Calculated properties

Formula  Space group  Case  Theory  Result  measured
RbCdScN2  Pmm2  substitutional potassium on the rubidium site, 1 of 6 replaced  r²SCAN  unit cell dimension a 4.011 angstrom; b 4.012 angstrom; unit-cell edge length c 6.598 angstrom; mean distance between the dopant and its 6 nearest neighbours 3.119 angstrom; volume change per atom -0.735 %  -
In2Ga4PSb5  Pm  substitutional mercury on the indium site (next to 4 Sb), 1 of 4 replaced  PBE  unit cell dimension a 7.626 angstrom; b 4.367 angstrom; unit-cell edge length c 10.91 angstrom; mean distance between the dopant and its 4 nearest neighbours 2.776 angstrom; volume change per atom -0.616 %  -
TaNbN2  P-6  C substituting for N, 1 in 18  PBEsol  unit cell dimension a 5.190 angstrom; unit-cell edge length c 5.796 angstrom; mean distance between the dopant and its 5 nearest neighbours 2.135 angstrom; volume change per atom 0.255 %  -
Ga4Al3As7  Cm  substitutional silicon on the aluminum site (site 2 of 3), 1 of 6 replaced  PBE  unit cell dimension a 17.69 angstrom; b 4.092 angstrom; unit-cell edge length c 9.976 angstrom; mean distance between the dopant and its 4 nearest neighbours 2.449 angstrom; volume change per atom 0.512 %  -
VZn3  Pm-3m  -  r²SCAN  unit cell dimension a 3.781 angstrom  a = 3.848 Å (diffraction)
CaZn2Sb2  P-3m1  substitutional arsenic on the antimony site, 1 of 12 replaced  PBEsol  unit cell dimension a 4.394 angstrom; unit-cell edge length c 7.307 angstrom; mean distance between the dopant and its 4 nearest neighbours 2.553 angstrom; volume change per atom -1.575 %  -
Cd2ZnS2Se  P3m1  substitutional indium on the zinc site, 1 of 4 replaced  PBE  unit cell dimension a 4.192 angstrom; unit-cell edge length c 10.29 angstrom; mean distance between the dopant and its 4 nearest neighbours 2.678 angstrom; volume change per atom 3.411 %  -
Sn3Ge2Si  P3m1  substitutional antimony on the silicon site, 1 of 4 replaced  PBE  unit cell dimension a 4.415 angstrom; unit-cell edge length c 10.80 angstrom; mean distance between the dopant and its 4 nearest neighbours 2.837 angstrom; volume change per atom 3.348 %  -